Calculated properties

When LuAl3C3 (space group Pbca, No. 61) (temperature: 300, mass of: Lu, mass: 27.0) is calculated with Boltzmann equation in r²SCAN, with Lu's mass set to 27, the mean relative phonon linewidth at 300 K (BTE, r2SCAN, one element's mass changed) is 3.09 %, the wave-like tunneling fraction of the lattice thermal conductivity at 300 K from the Boltzmann transport equation in r2SCAN with the mass of one element altered is 16.66 %, the Γ_4ph/Γ_total of heat-carrying phonons at 300 K (r2SCAN, BTE, mass of one element changed) is 15.4 % and the phonon mean free path at 50% cumulative lattice thermal conductivity at 300 K (BTE, r2SCAN, one element's mass changed) is 28.8 nm.
When PdCu4 (space group P42/m) is calculated with r2SCAN, the formation energy per atom is -0.1 eV per atom.
We ran r2SCAN on Sc3Bi2Se (space group Immm) and found that its density is 7.03 g/cm^3, its energy relative to competing phases is 50 meV per atom, its cohesive energy Ec is 4.32 eV per atom and its density of states at the Fermi level is 0.42 per eV per atom.
When the (001) surface of Hf4GaC2 (space group Cmcm) is calculated with r2SCAN, the γ_surf is 2.2 J/m2.
When the (310) surface of Pr4SnBi2 (space group I-42d) is calculated with r²SCAN+rVV10, the γ_surf is 1.0 J/m2.
We ran a photodiode's simulation (drift-diffusion, with HSE06's gap and AMSET on r²SCAN's bands) on alpha-quartz SiO2 (space group P3221, No. 154) and found that its bandwidth-efficiency product is 0.00 GHz and its QE (λ = 193 nm) is 0.00 %.
When Zn3CoFe8O16 (space group Cm) is calculated with r²SCAN+U, the calculated bandgap energy is 1.3 eV.
When the (110) surface of Ga2GeO5 (space group Pnnm, No. 58) is calculated with r²SCAN+rVV10, the IP is 7.9 eV.
We ran r2SCAN on Ni6GeSb (space group P-6m2, No. 187) and found that its rms Fermi velocity is 4.35 10⁵ m/s, its intraband plasma frequency for a-axis polarisation is 3.44 eV, its plasma frequency along the b axis is 3.44 eV and its c-axis plasma frequency is 6.15 eV.
When cubic SrVO3 (space group Pm-3m) is calculated with r2SCAN, the density is 5.47 g/cm^3, the energy relative to competing phases is -15 meV per atom, the cohesive energy Ec is 6.04 eV per atom and the density of states at the Fermi level is 0.27 per eV per atom.
We ran r2SCAN on pyrochlore Lu2V2O7 (space group Fd-3m) and found that its total magnetic moment per atom is 0.2 μB/atom. In the lab, Lu2V2O7 (Fd-3m) shows a net moment of 0.176 μB/atom (at 5 K, by magnetisation measurements, on a polycrystal).
When Sr6RhPt (space group P-31c) is calculated with phonons alone in r²SCAN, at 300 K, the electron mean free path λ at 300 K (r2SCAN) is 12.1 nm.
We ran r2SCAN on the (01-18) surface of ScFeCo2 (space group R-3m, No. 166) and found that its work function is 3.9 eV.
When LiGaTiO4 (space group Imma, No. 74) is calculated with r²SCAN+U, the total magnetic moment per atom is 0.0 μB/atom.
We ran HSE06 on Ba3Cr2Se6 (space group R-3c, No. 167) and found that its calculated Eg (direct) is 1.68 eV.
We ran r2SCAN on DyFe4B (space group P6/mmm, No. 191) (remark: 4f moments left out) and found that its maximum on-site magnetic moment is 2.79 μB, its μ_0M_s is 1.25 T, its magnitude of the spin polarization at the Fermi level is 10 % and its energy change from FM to the most stable non-FM ordering is 26 meV per magnetic atom.